First-principles data

With optB88-vdW, we obtain for Cu2CeSi2 [No. 139] a volume of 17 Å³ per atom. In experiments on it, the volume is 16.59 Å³/atom (198 K, diffraction). Calculations on Sm2Mn3Sb4S12 [C2/m] with HSE06+D3 (remark: D3 may have made this false) yield a volume of 21 Å³ per atom. In the lab, Sm2Mn3Sb4S12 (C2/m) shows a volume of 22.05 Å³/atom (293 K, diffraction). With DFT-HSE06, we obtain for AlB2-type HfB2 [P6/mmm] a volume of 10 Å³ per atom. Measurements on it find a volume of 9.90 Å³/atom (diffraction). Calculations on orthorhombic CuGeO3 [No. 51] with DFT-PBEsol yield a volume of 12 Å³ per atom. Measurements on it find a volume of 11.95 Å³/atom (diffraction). Calculations on InAgCs2Cl6 double perovskite with optB88-vdW yield a volume of 29 Å³ per atom. When it is measured, the volume is 28.68 Å³/atom (213 K, diffraction). Calculations on CrB-type ScSi [Cmcm] with revPBE yield a volume of 18 Å³ per atom. With DFT-r2SCAN, we obtain for titanite-type CaSi2O5 [C2/c] a volume of 10 Å³ per atom. Experiment gives it a volume of 10.00 Å³/atom (diffraction). With HSEsol, we obtain for CaF2 [No. 225] a volume of 13 Å³ per atom. As measured, it has a volume of 13.59 Å³/atom (diffraction). With vdW-DF-cx, we obtain for KSbSe2 [No. 2] a volume of 30 Å³ per atom. Measurements on it find a volume of 30.48 Å³/atom (diffraction). With vdW-DF-cx, we obtain for AgTi2 [No. 139] a volume of 17 Å³ per atom. Calculations on In2Li2SiSe6 [No. 9] with DFT-r2SCAN yield a volume of 26 Å³ per atom. In the lab, In2Li2SiSe6 (Cc) shows a volume of 25.07 Å³/atom (296 K, diffraction). Calculations on elpasolite BiAgCs2Br6 with PBE0 yield a volume of 37 Å³ per atom. With r²SCANh, we obtain for AgTlSe2 [No. 162] a volume of 28 Å³ per atom. As measured, it has a volume of 28.01 Å³/atom (diffraction). Calculations on lacunar spinel Nb4GaS8 with vdW-DF2 yield a volume of 21 Å³ per atom. Experiment gives it a volume of 19.14 Å³/atom (293 K, diffraction). With r²SCAN0, we obtain for Ag3VO4 [C2/c] a volume of 15 Å³ per atom. Measurements on it find a volume of 14.58 Å³/atom (100 K, diffraction). Calculations on GaBa2Se4 [No. 14] with r²SCANh yield a volume of 31 Å³ per atom. With DFT-PBE, we obtain for B2 ScPt [Pm-3m] a volume of 18 Å³ per atom. Experiment gives it a volume of 17.48 Å³/atom (diffraction). With DFT-PBE, we obtain for AlB2-type YB2 a volume of 12 Å³ per atom. Experiment gives YB2 (P6/mmm) a volume of 11.98 Å³/atom (diffraction). With vdW-DF2, we obtain for YNiSb [F-43m] a volume of 23 Å³ per atom. In experiments on it, the volume is 20.96 Å³/atom (diffraction). With DFT-r2SCAN, we obtain for full-Heusler Pd2LiGe a volume of 14 Å³ per atom. Calculations on Sn2Rh [No. 140] with DFT-HSE06 yield a volume of 19 Å³ per atom. When Sn2Rh (I4/mcm) is measured, the volume is 19.37 Å³/atom (diffraction). Calculations on fcc Cs with PBE+D3 yield a volume of 111 Å³ per atom. In experiments on Cs (Im-3m), the volume is 110.45 Å³/atom (5 K, diffraction). Calculations on 3C-SiC [F-43m] with rev-vdW-DF2 yield a volume of 10 Å³ per atom. As measured, it has a volume of 10.35 Å³/atom (diffraction). Calculations on Ruddlesden-Popper TiSr2O4 with vdW-DF3-opt2 yield a volume of 14 Å³ per atom. In experiments on it, the volume is 13.58 Å³/atom (diffraction).